DFT results

At the PBEsol level, a neutral H interstitial in Ru6Pt (space group C2/m) (35-atom cell) shows a density of states within about 0.4 eV of the Fermi level of 0.969 states/eV per atom.

At the PBEsol level, 2H-NiO3Sr shows a mean electron mass of 1.22 electron masses.

At the r2SCAN level, a (001) film of Ca2PtAs2 (about 10 Å thick (on the ordered crystal's own axes), with P for the outermost As) shows a work function of 4.09 eV.

At the HSE06 level, a neutral vacant oxygen site (site 3 of 4) in HfMgO7Ti2 (space group C2) (pure-element reservoirs, 33-atom supercell) shows a defect formation energy of 5.86 eV.

According to r2SCAN, neutral antisite phosphorus on the aluminum sublattice (site 1 of 2) in Al2GaIn3P6 (space group Pm) (pure-element reservoirs, 24-atom supercell) has a defect formation energy of 3.43 eV.

According to r2SCAN, the (100) surface of Ti3Ru4Al (space group I4/mmm) (8.6 Å film) has a surface energy of 2.77 J/m².

Experiment gives AuCsI4O12 (C2) a band gap of 2.6 eV. According to B3LYP, AuCsI4O12 (space group C2) has a theoretical widest gap near the Fermi level of 4.019 eV and a theoretical gap between filled and empty levels of 4.019 eV.

At the HSE06 level, indium-site lead in B2 InRh (1/16 substitution) shows a substitution energy of 1.58 eV.

According to r2SCAN+rVV10, MoInO4 (space group Cmmm) (remark: doubtful) has a mean electron mass of 1.38 electron masses.

According to HSE06, tellurium-site antimony in Ag2Al2Se3Te (space group C2) (1/4 substitution) has a lattice constant a of 12.58 Å, a lattice constant b of 6.079 Å, a lattice constant c of 6.146 Å, a mean distance from the doped site to its 4 nearest neighbours of 2.686 Å and a change in volume per atom of 0.014 %.

At the r2SCAN level, C8Si5Ta3 (space group P3m1) shows a lattice constant a of 3.175 Å and a lattice constant c of 21.62 Å.

At the MS0 level, copper-site silver in Cu3LaO4 (space group Pm-3n) (1/12 substitution) (remark: doubtful: it includes the strain energy of another functional's geometry) shows a substitution energy of 0.46 eV.